Mg2STe in P3m1, +2% biaxial strain in the (0001) plane, other dimensions held
functional: HSEsol
calculated smallest direct gap: 2.383 eV

Zn2AsBr in No. 3, (001) in-plane biaxial strain of +1.6%
functional: PBE+D3(BJ)
mean electron effective mass: 0.09 m_e

Fe<sub>6</sub>Al<sub>2</sub>SnSi<sub>3</sub> in P3m1, no. 156
functional: DFT-PBEsol
formation energy: -0.30 eV/atom

ordered Ta<sub>0.5</sub>Nb<sub>0.5</sub>N in P3m1, no. 156, at 10 GPa
functional: PET-OMat-S (machine-learned potential)
volume: 12.8 Å³/atom

GeGa<sub>2</sub>Te<sub>4</sub> in R-3m, no. 166, under biaxial strain of +2.4% in the (0001) plane
functional: DFT (LDA)
density of states within about 0.2 eV of the Fermi level: 0.430 states/eV per atom
mean in-plane stress, positive in tension: 1.534 GPa

Sn<sub>2</sub>SiGe<sub>3</sub> in P3m1, no. 156, under biaxial strain of -1% in the (0001) plane
functional: r2SCAN+rVV10
density of states within about 0.2 eV of the Fermi level: 0.028 states/eV per atom

SiO2 in Pna21, -1.5% uniaxial strain along [001]
functional: non-SCC DFTB (tight binding)
volume: 13.7 Å³/atom
experiment: unstrained SiO2 (P3221): volume = 12.54 Å³/atom (diffraction)

Sc3In2N5 in R-3m, +1.5% biaxial strain in the (0001) plane
functional: DFT-r2SCAN
energy relative to the unstrained cell: 7.597 meV/atom
mean in-plane stress, positive in tension: 6.668 GPa